compound & symmetry & case & method & result & experiment \\
\hline
LiAgF2 & P63/mmc & (11-20) surface, 5.9 Å film & GGA-PBEsol & surface energy 0.52 J m-2 & - \\
3C-SiC & F-43m & (110) surface, 6.2 Å film, hydrogen-capped & HSE06@PBE & EA 2.34 eV & - \\
C54 TiSi$_2$ & Fddd, No. 70 & indium on the silicon site, +2.4% (001) epitaxial strain, dopant fraction 1/24 & SevenNet-l3i5 (machine-learned potential) & substitution energy E$_{sub}$ 1.32 eV & - \\
stishovite (SiO2) & P42/mnm & (100) surface, 18.9 Å film & HSE06@PBE & EA 3.25 eV & SiO2 (phase not stated): electron affinity = 0.9 eV \\
Cr$_3$TaCN$_3$(11$\bar{2}$0) surface & P3m1, No. 156 & 5.5 Å thick layer & MACE-MPA-0 (machine-learned potential) & surface energy 1.67 J m-2 & - \\
Al2S3 & R-3c & (0001) surface, 8.2 Å film & PBE0@PBE & EA 3.95 eV & - \\
ordered In$_{0.5}$Ga$_{0.5}$Sb(010) surface & Cm, No. 8 & 11.4 Å thick layer & PBEsol+D3(BJ) & electronic density of states near the Fermi level (within about 0.2 eV) 0.423 states/eV per atom & - \\
ordered CaSe$_{0.5}$Te$_{0.5}$ & R$\bar{3}$m, No. 166 & - & HSE & computed smallest valence-to-conduction band gap at the same k-point 3.369 eV & - \\
ordered W$_{0.5}$Mo$_{0.5}$N & P6$_3$/mmc, No. 194 & - & PET-OMat-S (machine-learned potential) & modulus of rigidity (Hill average) 200.6 GPa; Young's modulus (Voigt–Reuss–Hill average) 511.2 GPa; C$_{11}$ 617.5 GPa; C$_{12}$ 267.4 GPa; C$_{13}$ 223.9 GPa; C$_{33}$ 739.1 GPa & - \\
AuGaAl & P4mm & (110) surface, 8.6 Å film & GGA-PBEsol & electronic density of states near the Fermi level (within about 0.2 eV) 0.331 states/eV per atom & - \\
3R-TaS$_2$ & R3m, No. 160 & - & r²SCAN & electronic density of states near the Fermi level (within about 0.2 eV) 0.707 states/eV per atom; mean Fermi speed 2.835 10⁵ m/s & - \\
ordered AlP$_{0.25}$As$_{0.75}$ & Pmm2, No. 25 & - & r²SCAN & computed largest spacing between adjacent energy levels near the Fermi level 1.658 eV; computed HOMO-LUMO energy gap ΔE$_{HL}$ 1.658 eV & - \\
scandium indium nitride (Sc$_2$InN$_3$) & C2/m, No. 12 & (100)-oriented surface, 20.4 Å thick layer & GGA-PBEsol & average nearest-neighbor distance 2.222 Å; extent of the slab's atomic coordinates along the surface normal 18.12 Å; shortest interatomic distance d$_{min}$ 2.164 Å & - \\
CdSb-type ZnAs(010) surface & - & 11.0 Å thick layer & BLYP+D3 & ionisation energy 4.53 eV & - \\
NbSe2 & P63/mmc & sheet, 5 layers & PBE+D3(BJ) & average nearest-neighbor distance 2.594 Å; thickness t measured between outermost atomic centres 27.88 Å; average interlayer spacing 6.124 Å & - \\
wurtzite CdSe(10$\bar{1}$0) surface & P6$_3$mc, No. 186 & 3.7 Å thick layer & PBE+D3(BJ) & computed smallest valence-to-conduction band gap at the same k-point 1.828 eV & bulk CdSe (α, P63mc): band gap = 1.74 eV (298 K) \\
Sn2PtS4Se2 & P-3m1 & neutral Pt-on-Sn antisite, 36-atom cell & HSE06@PBE & computed largest spacing between adjacent energy levels near the Fermi level 0.988 eV; computed HOMO-LUMO energy gap ΔE$_{HL}$ 0.988 eV & - \\
hexagonal Gd2O3 & P-3m1 & (0001) surface, 17.5 Å film & r²SCAN & EA 1.88 eV & Gd2O3 (Ia-3): electron affinity = 2.5 eV \\
rhombohedral Sb$_2$Se$_3$ & - & two-dimensional (2D) nanosheet, 2L & PBE+D3(BJ) & ionisation energy 5.15 eV & Sb2Se3 (orthorhombic, Pbnm setting, Pnma): ionisation energy = 5.13 eV ((100) face, XPS valence band edge and secondary electron cut-off) \\
MnP-type PtSi & - & neutral platinum vacancy, 32-atom host supercell, Si-rich regime & PET-OMat-S (machine-learned potential) & formation energy E$_f$ 0.53 eV & - \\
Pt$_6$Si$_2$Ge & P$\bar{6}$, No. 174 & - & GGA-PBEsol & formation enthalpy -0.58 eV/atom & - \\
epsilon-FeSi(001) surface & - & 11.1 Å thick layer & PET-OMat-S (machine-learned potential) & surface energy 2.22 J m-2 & - \\
WMoSi4 & C2/m & (100) surface, 12.2 Å film & GGA-PBEsol & workfunction 4.49 eV & - \\
ScAgP$_2$S$_6$ & P$\bar{3}$1c, No. 163 & two-dimensional (2D) nanosheet, 1 monolayer & rev-vdW-DF2 & harmonic average of the effective mass of holes over crystal directions 0.779 mₑ & - \\